Ga₃AlPBi₃ (Cm) / PET-OMAD-S (machine-learned potential) / G_Hill 20.91 GPa / Hill-averaged Young's modulus 54.52 GPa
Ga₂PAs (P4̄m2), in the In₂PAs lattice / PET-OMAD-S+D3(BJ) (machine-learned potential) / G_Hill 33.95 GPa / Hill-averaged Young's modulus 68.98 GPa / elastic stiffness c11 71.71 GPa / elastic stiffness c12 -4.83 GPa / elastic stiffness c13 4.73 GPa / elastic stiffness c33 61.06 GPa
Mg3ZnO4 (P4/mmm) / PET-OMAD-S (machine-learned potential) / G_Hill 113.1 GPa / Hill-averaged Young's modulus 278.2 GPa / relative energy vs. the Pm3̄m polymorph 3.34 meV/atom
CrFe₂Al (Fm3̄m) / SevenNet-l3i5 (machine-learned potential) / G_Hill 59.12 GPa / Hill-averaged Young's modulus 161.3 GPa / elastic stiffness c11 247.6 GPa / elastic stiffness c12 172.9 GPa / elastic stiffness c44 80.44 GPa / Poisson's ratio (Hill) 0.364
zinc-blende SiGe (F-43m) / LDA / G_Hill 59.50 GPa / Hill-averaged Young's modulus 144.6 GPa / elastic stiffness c11 143.8 GPa / elastic stiffness c12 55.12 GPa / elastic stiffness c44 72.47 GPa
Cd₂In₃GaO₈ (R3̄m) / MACE-MPA-0 (machine-learned potential) / G_Hill 46.41 GPa / Hill-averaged Young's modulus 124.5 GPa / elastic stiffness c11 210.0 GPa / elastic stiffness c12 105.3 GPa / elastic stiffness c13 86.22 GPa / elastic stiffness c33 207.0 GPa
SrCaSn₂O₆ (P4/mmm) / r²SCAN / G_Hill 97.11 GPa / Hill-averaged Young's modulus 244.6 GPa / elastic stiffness c11 328.8 GPa / elastic stiffness c12 90.68 GPa / elastic stiffness c13 88.32 GPa
alpha-magnesium antimonide / LDA / G_Hill 20.94 GPa / Hill-averaged Young's modulus 54.78 GPa / elastic stiffness c11 83.15 GPa / elastic stiffness c12 42.76 GPa / elastic stiffness c13 23.98 GPa / elastic stiffness c33 82.58 GPa [experimental value: shear modulus = 15.7 GPa (resonant ultrasound spectroscopy), Young's modulus = 41 GPa (approximate value)]
B1 indium(III) nitride / PBE / G_Hill 95.68 GPa / Hill-averaged Young's modulus 239.5 GPa / elastic stiffness c11 252.9 GPa / elastic stiffness c12 114.5 GPa / elastic stiffness c44 118.9 GPa / Poisson's ratio (Hill) 0.252
MnPtNi₆ (Pmm2) / PET-OMat-S (machine-learned potential) / G_Hill 72.13 GPa / Hill-averaged Young's modulus 190.6 GPa
Ag3Cu3Al2 (Pm) / PET-OMAD-S (machine-learned potential) / G_Hill 23.09 GPa / Hill-averaged Young's modulus 65.17 GPa
rock-salt germanium monosulfide / PBEsol / G_Hill 53.76 GPa / Hill-averaged Young's modulus 129.2 GPa / elastic stiffness c11 199.7 GPa / elastic stiffness c12 8.44 GPa / elastic stiffness c44 35.83 GPa / Poisson's ratio (Hill) 0.202
SnSi₂ (P3̄m1), in the GeSi₂ lattice / PET-OMAD-S (machine-learned potential) / G_Hill 26.48 GPa / Hill-averaged Young's modulus 74.34 GPa / elastic stiffness c11 169.5 GPa / elastic stiffness c12 115.0 GPa / elastic stiffness c13 102.2 GPa / elastic stiffness c33 178.3 GPa
H₂CdTiO₄ (Pm) / MACE-MPA-0 (machine-learned potential) / G_Hill 48.05 GPa / Hill-averaged Young's modulus 123.1 GPa
SnReS₄ (Imma) / MACE-MPA-0 (machine-learned potential) / G_Hill 21.09 GPa / Hill-averaged Young's modulus 52.75 GPa
BaSrZrSnO6 (P4/nmm) / rigid-ion Morse (force field) / G_Hill 98.39 GPa / Hill-averaged Young's modulus 246.8 GPa / highest zone-center phonon frequency of the computed cell 956.4 cm-1 / ΔE relative to the F4̄3m configuration 3.158 meV/atom / Poisson's ratio (Hill) 0.254 / polycrystalline P-wave velocity 6.936 km/s
SrCaO₂ (R3̄m), at 4 GPa / PET-MAD-S 1.6 (machine-learned potential) / G_Hill 70.69 GPa / Hill-averaged Young's modulus 174.0 GPa / elastic stiffness c11 193.9 GPa / elastic stiffness c12 59.35 GPa / elastic stiffness c13 65.89 GPa / elastic stiffness c33 198.4 GPa
TiTaSi₂ (Pmm2) / MACE-MPA-0 (machine-learned potential) / G_Hill 46.78 GPa / Hill-averaged Young's modulus 123.6 GPa / Poisson's ratio (Hill) 0.321 / polycrystalline P-wave velocity 4.768 km/s / polycrystalline shear wave velocity 2.449 km/s / ΘD (elastic) 329.9 K
Fe₂PtNi₅ (Pmmm) / EAM (force field) / G_Hill 63.24 GPa / Hill-averaged Young's modulus 169.3 GPa / Poisson's ratio (Hill) 0.339 / polycrystalline P-wave velocity 4.847 km/s / polycrystalline shear wave velocity 2.394 km/s / ΘD (elastic) 356.7 K
KMnP (P4/nmm) / PBEsol / G_Hill 8.36 GPa / Hill-averaged Young's modulus 20.25 GPa / largest single-site spin moment (m_max) 2.625 μ_B / Poisson's ratio (Hill) 0.211 [experimental value: ordered moment = 3.96 μB (powder, for Mn, 12 K, neutron diffraction)]
titanium orthosilicate (F4̄3m) / MACE-MPA-0 (machine-learned potential) / G_Hill 26.73 GPa / Hill-averaged Young's modulus 73.92 GPa / elastic stiffness c11 127.2 GPa / elastic stiffness c12 94.17 GPa / elastic stiffness c44 36.91 GPa / Poisson's ratio (Hill) 0.383
Cs₂PbF₆ (Fm3̄m) / PBE+D3 / G_Hill 5.69 GPa / Hill-averaged Young's modulus 15.34 GPa / elastic stiffness c11 23.97 GPa / elastic stiffness c12 13.20 GPa / elastic stiffness c44 5.91 GPa
AuRuV2O7 (C2) / PET-OMat-S (machine-learned potential) / G_Hill 40.28 GPa / Hill-averaged Young's modulus 105.3 GPa
TlSe-type InTlTe₂ / PET-MAD-S 1.6 (machine-learned potential) / G_Hill 11.25 GPa / Hill-averaged Young's modulus 28.62 GPa / elastic stiffness c11 32.64 GPa / elastic stiffness c12 14.45 GPa / elastic stiffness c13 11.58 GPa / elastic stiffness c33 49.42 GPa
cadmium metagermanate (R3̄c) / MACE-MPA-0 (machine-learned potential) / G_Hill 78.93 GPa / Hill-averaged Young's modulus 206.2 GPa / elastic stiffness c11 321.8 GPa / elastic stiffness c12 152.8 GPa / elastic stiffness c13 92.40 GPa / elastic stiffness c33 288.6 GPa
BaSnO₂S (P4/mmm) / SevenNet-0 (machine-learned potential) / G_Hill 53.44 GPa / Hill-averaged Young's modulus 136.2 GPa / elastic stiffness c11 178.6 GPa / elastic stiffness c12 104.2 GPa / elastic stiffness c13 36.32 GPa / elastic stiffness c33 199.1 GPa
wurtzite AlAs (P63mc) / CHGNet 0.3.0 (machine-learned potential) / G_Hill 12.01 GPa / Hill-averaged Young's modulus 33.75 GPa / elastic stiffness c11 67.22 GPa / elastic stiffness c12 49.31 GPa / elastic stiffness c13 53.55 GPa / elastic stiffness c33 100.0 GPa [experimental value: AlAs (F-43m): shear modulus = 42.4 GPa, Young's modulus = 116 GPa]
marcasite-type ruthenium diphosphide / PET-OMAD-S (machine-learned potential) / G_Hill 115.6 GPa / Hill-averaged Young's modulus 286.1 GPa / Poisson's ratio (Hill) 0.237 / polycrystalline P-wave velocity 7.290 km/s / polycrystalline shear wave velocity 4.279 km/s / ΘD (elastic) 582.0 K
LiBeP (P4/nmm), in the LiBeAs lattice / PBE+D3(BJ) / G_Hill 36.54 GPa / Hill-averaged Young's modulus 86.86 GPa / elastic stiffness c11 141.2 GPa / elastic stiffness c12 -2.69 GPa / elastic stiffness c13 13.19 GPa
MnPd₆Ni₅ (P4/mmm) / PET-OMat-S (machine-learned potential) / G_Hill 74.22 GPa / Hill-averaged Young's modulus 193.9 GPa / elastic stiffness c11 284.7 GPa / elastic stiffness c12 87.45 GPa / elastic stiffness c13 136.1 GPa / elastic stiffness c33 212.4 GPa
InAl₂As₃ (P3m1), in the InAl₂Sb₃ lattice / PBEsol / G_Hill 25.41 GPa / Hill-averaged Young's modulus 51.81 GPa / elastic stiffness c11 52.77 GPa / elastic stiffness c12 2.02 GPa / elastic stiffness c13 -1.30 GPa / elastic stiffness c33 57.26 GPa
LaBiSc2O6 (P-3m1) / SevenNet-0 (machine-learned potential) / G_Hill 51.86 GPa / Hill-averaged Young's modulus 138.8 GPa / elastic stiffness c11 211.6 GPa / elastic stiffness c12 126.2 GPa / elastic stiffness c13 105.0 GPa / elastic stiffness c33 193.3 GPa